We ran r²SCAN+D3(BJ)-ATM on Ba3Zr2S7 (I4/mmm) (-0.8% biaxial strain in the (001) plane) and found that its volume is 26.3 Å3/atom. Measurements on unstrained Ba3Zr2S7 (I4/mmm) find a volume of 26.55 Å³/atom (295 K, diffraction).
When ordered Ge0.75Si0.25 (No. 166) is calculated with Tersoff (force field) (remark: without LO-TO splitting), the ω_max(Γ) is 498 cm⁻¹.
When HfGe2SiO8 (No. 6) is calculated with DFT (PBEsol), the volume is 9.8 Å3/atom.
When BiTaN2Cl2 (Cmmm) is calculated with SCAN, the calculated bandgap is 0.00 eV.
When ScYAl4N6 (Cm) is calculated with PET-OMat-S (machine-learned potential) (remark: without LO-TO splitting), the ω_max(Γ) is 748 cm⁻¹.
We ran Stillinger-Weber (force field) on Zn4Se3Te (P3m1) and found that its K0 is 76 GPa.
When Mg5S4Se (R3m) is calculated with DFT (PBE), the effective mass of electrons is 0.25 mₑ.
When rock salt quicklime (No. 225) (biaxially strained by +3% in the (001) plane, cell otherwise fixed) is calculated with WC, the calculated bandgap is 3.45 eV. Experimentally, unstrained CaO (rocksalt, Fm-3m) has a band gap of 6.9 eV.